{"compound": "TaSiC₂", "space_group": "R3m", "method": "PET-OMat-S (machine-learned potential)", "G_Hill [GPa]": 87.89, "VRH Young's modulus [GPa]": 228.8, "stiffness matrix element C11 [GPa]": 354.1, "stiffness matrix element C12 [GPa]": 113.0, "stiffness matrix element C13 [GPa]": 101.1, "stiffness matrix element C33 [GPa]": 395.2}
{"compound": "Al4GaP4Sb", "space_group": "Cm", "system": "-4.5% biaxial strain in the (001) plane", "method": "GFN1-xTB (tight binding)", "volume [Å³ per atom]": 21.2}
{"compound": "ZrV₂Nb₂N₅", "space_group": "Imm2", "method": "DFT (LDA)", "density of states within about 0.2 eV of the Fermi energy [states/eV per atom]": 0.566}
{"compound": "In₃GaAs₄", "space_group": "P4̄3m", "system": "+1.6% [111] uniaxial strain", "method": "AM05", "calculated bandgap [eV]": 0.00, "measured": "unstrained In3GaAs4 (alloy, F-43m): band gap 0.57 eV (13 K, photoluminescence)"}